DFT results

| compound | symmetry | system | method | remark | calculated band gap [eV] | experimental value |
|---|---|---|---|---|---|---|
| InI | Cmcm | ultrathin sheet, 1-layer slab | HSE06@PBE | - | 2.86 | - |
| Mo2Re | Fmmm | - | PBEsol | - | 0.00 | Mo2Re (phase not stated): band gap = 0 eV (a metal, no gap) |
| α-PbO | P4/nmm | - | LAK | - | 1.63 | band gap = 1.9 eV (tetragonal, indirect) |
| β-InSe | P63/mmc | - | HSEsol | - | 1.05 | band gap = 1.34 eV (12 K, photoluminescence) |
| (110)-oriented CuAu-type MgIn surface | - | 11.6-Å-thick slab | PBE | - | 0.00 | - |
| Cd2GeSiO6 | R3 | - | HSE06@PBE | - | 3.67 | - |
| GaBO2S | Ima2 | - | PBE | - | 1.54 | - |
| rock-salt LaSb | Fm-3m | (001) surface, 6.5 Å film | r2SCAN+D4 | - | 0.19 | bulk LaSb (NaCl type, Fm-3m): band gap = 0 eV (a metal, no gap) |
| CuGaS2 | P3m1 | (11-20) surface, 5.6 Å film | LDA | - | 0.89 | bulk CuGaS2 (I-42d): band gap = 2.33 eV |
| NbS2 | P63/mmc | ultrathin sheet, 3 monolayers | LDA | - | 0.00 | bulk NbS2 (P63/mmc): band gap = 0 eV (a metal, no gap) |
| (110)-oriented Ti3CoPd2Ge3 surface | Amm2 | 3.5-Å-thick slab | r2SCAN | - | 0.00 | - |
| FeCoSeTe | Pmm2 | ultrathin sheet, 2 monolayers | LDA | doubtful | 0.00 | - |
| ZrNb2CN2 | Immm | (010) surface, 9.0 Å film | r2SCAN+rVV10 | - | 0.00 | - |
| (10-10)-oriented Hf3Sb2S3 surface | P-62m | 6.2-Å-thick slab | vdW-DF-cx | - | 0.00 | - |
| Ni2Pt4Ge3 | Amm2 | - | AM05 | - | 0.00 | - |
| rhombohedral SbI3 | R-3 | - | HSE06 | - | 2.56 | band gap = 2.2 eV |